Calculated properties

Within HSE06, MnTe₂S₆ (#12) is found to have a calculated gap between filled and empty levels of 0.075 eV and a largest spin moment on one atom of 3.422 μB.

Within r2SCAN, Cs₄FeO₃ (#2) is found to have a largest spin moment on one atom of 3.264 μB.

When bulk Bi2Te2Se (R-3m) is measured, the band gap is 0.29 eV (maximum of Bi2Te3-Bi2Se3 alloy series, near this composition). Within TM, a (010) slab of Bi₂Te₂Se (#11) (8.7 Å film) (remark: doubtful: the cells may differ in a second way, such as a distortion that only some of them made, so their differences needn't come from the stated change) is found to have a calculated band gap of 0.8 eV.

Within PBEsol, a neutral missing Si atom (VSi) (site 5 of 5) in Ge₆Si₅C₃ (#8) (28-atom cell, from the pure elements) is found to have a formation energy of 1.5 eV.

Experimentally, bulk La2Sb (I4/mmm) has a band gap of 0 eV (a metal, no gap). Within HSE03, a (101) slab of La₂Sb (#129) (8.2 Å film) is found to have a calculated band gap of 0.0 eV.

Within HSE06, Ti₄ZnN₃ (#194) is found to have a formation energy of -1.5 eV/atom.

Within r2SCAN, the (101) surface of ScAgAs2 (P4/nmm) (10.7 Å film) is found to have a mean distance to the nearest neighbour of 2.667 Å, a distance between the film's outermost nuclei of 9.531 Å and a shortest distance between two atoms of 2.570 Å.

A slab cut parallel to the (110) plane of GdPdBi (about 12 Å thick) was studied in HSE06, where its calculated band gap equals 0.0 eV.